Computed values

compound  space group  system  method  remark  average volume per atom [Å^3/atom]  experiment
2H-NbS2  -  (0001) biaxial strain, ε = +0.75%  r2SCAN+D3(BJ)  -  19.3  -
C14 TiCr2  P63/mmc  -  HSE06  -  13.0  volume = 14.05 Å³/atom (diffraction)
orthorhombic C2HCl5  No. 62  P = 0.5 GPa  MACE-MPA-0+D3(BJ) (machine-learned potential)  -  20.3  -
triclinic NS4Sr  No. 2  -  PBEsol  -  20.3  -
VRuFe2  P4/mmm  -  MS1  doubtful  12.1  -
tetragonal CoFeMn8Ti10  No. 139  -  PBEsol  -  12.6  -
monoclinic Ag2CuNiO4  No. 10  (001) biaxial strain, ε = +1%  CHGNet 0.3.0 (machine-learned potential)  -  12.5  -
tetragonal InS  No. 139  P = 1 GPa  PBEsol  -  21.4  InS (Pnnm) at ambient pressure: volume = 23.29 Å³/atom (diffraction)
orthorhombic GaTi5  No. 65  -  PBEsol  -  16.0  -
tetragonal AuY4Zn  No. 123  -  r²SCAN  -  26.9  -
tetragonal Al5FeRe4  No. 123  -  PBEsol  -  13.5  -
GdNbO4  C2/c  -  r²SCAN  -  12.7  -
rhombohedral GaLaO3  -  P = 3 GPa  HSE06  -  11.6  GaLaO3 (R-3c) at ambient pressure: volume = 11.91 Å³/atom (diffraction)
tetragonal MnNi6Ta  No. 123  -  rVV10  -  12.1  -
Fe2Ni  Cmcm  -  PBEsol  -  10.9  -
tetragonal AlAuS2  No. 84  -  r²SCAN  -  26.7  -
2H-TaSe2  P63/mmc  +1.2% uniaxial strain along [1-100]  HSE06+D3(BJ)  -  20.8  unstrained TaSe2 (P63/mmc): volume = 21.58 Å³/atom (diffraction)
monoclinic C6H6IP  No. 11  -  HSE06+D3  -  14.0  -
triclinic B2Ti3Zr  No. 2  (100) biaxial strain, ε = +0.75%  PET-MAD-S 1.6 (machine-learned potential)  -  14.4  -
hexagonal AsC2SeSn4  No. 187  -  LDA  -  18.6  -
orthorhombic GeTaW2  No. 40  -  SevenNet-0 (machine-learned potential)  -  15.9  -
NbMoRuCo  F-43m  -1.2% uniaxial strain along [111]  PBEsol  -  14.0  -
hexagonal Ag3Cd3Mg2  No. 187  -0.8% [1-100] uniaxial strain  PET-OMAD-S (machine-learned potential)  -  18.3  -
monoclinic GeLi2S4Sn  No. 8  (100) biaxial strain, ε = -0.5%  PET-OMat-S (machine-learned potential)  -  21.9  -